DFT results

crystal	symmetry	system	method	remark	result	experiment
NbMoTiVSi4	Pmm2	-2.4% equibiaxial strain in (010)	DFT-PBEsol	-	unit-cell edge length a 3.011 angstrom; cell parameter along the b axis 8.016 angstrom; c lattice constant 4.640 angstrom; ρ 5.930 g/cc; average nearest-neighbor distance ⟨dNN⟩ 2.560 angstrom; shortest Si–X distance (X in the first shell) 2.515 angstrom	-
CuGaSiO4	Cc	+1% biaxial strain in the (001) plane	DFT (r2SCAN)	-	mean atomic volume 11.4 Å^3/atom	-
ordered In0.75Ga0.25Te0.5Se0.5	P3m1	+1% equibiaxial strain in (0001)	PBE+D3(BJ)	-	mean atomic volume 31.5 Å^3/atom	-
Ni2MnIn	Pm-3m	-	SevenNet-0 (machine-learned potential)	-	polycrystalline transverse sound velocity 1.567 km/s; θD^el 219.5 K	-
cubic perovskite CsCaF3	-	+3% biaxial (001) strain at constant perpendicular cell length	DFT-PBE	-	average nearest-neighbor distance ⟨dNN⟩ 2.519 angstrom; shortest F–X distance (X in the first shell) 2.292 angstrom; longest F bond length in the first coordination shell 2.360 angstrom	-
TiO2-II	Pbcn	-2.4% biaxial strain in the (010) plane	DFT-PBEsol	-	theoretical VBM–CBM gap 2.63 eV	TiO2 (Pbcn): band gap = 3.18 eV (powder, nanostructure, valence-loss EELS and UV-VIS diffuse reflectance)
beta-Sn	I41/amd	-	DFT (r2SCAN)	-	unit-cell edge length a 5.876 angstrom; c lattice constant 3.196 angstrom; ρ 7.145 g/cc; average nearest-neighbor distance ⟨dNN⟩ 3.045 angstrom	a = 5.831, c = 3.182 Å (β), density = 7.31 g/cm³ (white tin (tetragonal))
Ge2BiSbTe5	P1	P1-type order, 67% pairs of dissimilar atoms	hybrid DFT (HSE06)	doubtful: it includes the strain energy of another functional's geometry	relative energy E_rel (reference: Cm ordering) 5.292 meV per atom	-
MnFeGaAs	P21	-	DFT (LDA)	-	mean atomic volume 12.3 Å^3/atom	-
Ti5C2N3	I4/mmm	-	revTPSS	-	density of states within about 0.2 eV of the Fermi energy 0.327 states/eV per atom	-
Sc5InN6	C2/m	-	DFT-PBEsol	doubtful	me* 0.43 m₀	-
rock-salt GeC	Fm-3m	-	GFN1-xTB (tight binding)	-	bulk modulus B 169 GPa	-